When β-tridymite SiO2 (P63/mmc) (-0.8% uniaxial strain along [0001]) is calculated with non-SCC DFTB (tight binding), the volume is 16.2 Å³/atom. As measured, unstrained SiO2 (P63/mmc) has a volume of 15.23 Å³/atom (diffraction).
We ran PBE+U on SrCoF4 (I4/mcm) and found that its volume is 14.9 Å³/atom.
We ran PBE+U on Gd2Co17C3 (No. 166) and found that its volume is 11.8 Å³/atom.
We ran PW91 on HfSe2 (P42/nmc) and found that its volume is 23.9 Å³/atom.
When costibite CoSbS (Pmn21) (at 2.5 GPa) is calculated with PBEsol, the volume is 16.2 Å³/atom. In experiments on CoSbS (Pmn21) at ambient pressure, the volume is 17.15 Å³/atom (diffraction).
When ilmenite-type magnesium metastannate is calculated with r2SCAN, the volume is 11.3 Å³/atom.
We ran MACE-MPA-0 (machine-learned potential) on K2TaVO6 (P4mm) and found that its volume is 15.5 Å³/atom.
When CoNiB2 (No. 31) (uniaxial strain ∥ [100]: -1%) is calculated with PET-OMat-S (machine-learned potential), the volume is 7.9 Å³/atom.
When Pb2SeSO6 (No. 6) is calculated with MACE-MPA-0 (machine-learned potential), the volume is 16.3 Å³/atom.
When ordered Cd0.5Zn0.5Te (No. 156) is calculated with PBEsol, the volume is 31.0 Å³/atom.
When β-Si3N4 (P63/m) (at 16 GPa) is calculated with non-SCC DFTB (tight binding), the volume is 10.0 Å³/atom. As measured, Si3N4 (P63/m) at ambient pressure has a volume of 10.40 Å³/atom (295 K, diffraction).
When PbGe7 (No. 25) is calculated with GFN1-xTB (tight binding), the volume is 26.1 Å³/atom.
We ran PBE+D3(BJ) on VSnS4 (No. 164) (uniaxial strain ∥ [1-100]: -1%) and found that its volume is 19.5 Å³/atom.
We ran PBE+U on Mn3ReO6 (No. 2) and found that its volume is 11.4 Å³/atom.
When TaNbS5 (No. 107) is calculated with PBE, the volume is 34.5 Å³/atom.
When TiO2 (titania) (No. 152) (uniaxial strain ∥ [11-20]: -0.5%) is calculated with PBE, the volume is 20.1 Å³/atom. Experiment gives unstrained TiO2 (P42/mnm) a volume of 10.40 Å³/atom (diffraction).
When Ag2CO3 (C2/m) (at 5 GPa) is calculated with PET-OMat-S (machine-learned potential), the volume is 12.4 Å³/atom. Experimentally, Ag2CO3 (P21/m) at ambient pressure has a volume of 12.57 Å³/atom (diffraction).
When K2CdF2Cl2 (No. 139) is calculated with PET-MAD-S 1.6 (machine-learned potential), the volume is 26.1 Å³/atom.
When RuCu2Al6 (No. 65) is calculated with PET-MAD-S 1.6 (machine-learned potential), the volume is 16.2 Å³/atom.
When ordered Sn1.5Ge1.5N4 (No. 166) ((0001)-plane biaxial strain: +0.75%) is calculated with PBEsol, the volume is 11.7 Å³/atom.
We ran PBE on PbHfO3 (lead hafnium oxide) (No. 99) and found that its volume is 14.7 Å³/atom. In the lab, PbHfO3 (Pbam) shows a volume of 14.10 Å³/atom (100 K, diffraction).
When Nb5CN4 (No. 166) (under 9 GPa) is calculated with LDA, the volume is 10.3 Å³/atom.
When Cd3Zn2S4Se (R3m) is calculated with PBE, the volume is 24.4 Å³/atom.
When Pd2Ge (No. 194) is calculated with LDA, the volume is 14.3 Å³/atom.
When Zn6SSe3Te2 (No. 156) (under 3 GPa) is calculated with PBE, the volume is 23.6 Å³/atom.
We ran PBEsol on NiPt (No. 166) and found that its volume is 13.0 Å³/atom.
When BaSr2Sn3O9 (No. 123) ((001)-plane biaxial strain: +0.8%) is calculated with rigid-ion Morse (force field), the volume is 13.8 Å³/atom.
We ran PET-OMat-S (machine-learned potential) on NdMn2Si2 (I4/mmm) (+2% uniaxial strain along [001]) and found that its volume is 16.6 Å³/atom. When unstrained NdMn2Si2 (I4/mmm) is measured, the volume is 16.99 Å³/atom (diffraction).
When LaScSi2O7 (No. 5) is calculated with PET-MAD-S 1.6 (machine-learned potential), the volume is 12.7 Å³/atom.
We ran rev-vdW-DF2 on TaMo3S8 (No. 44) and found that its volume is 18.1 Å³/atom.
When CuGa4 (No. 229) is calculated with PBE, the volume is 19.3 Å³/atom.
When ordered Hf0.5Ti0.5TaNbC3 (No. 156) (uniaxial strain ∥ [0001]: -1.2%) is calculated with PET-OMat-S (machine-learned potential), the volume is 11.3 Å³/atom.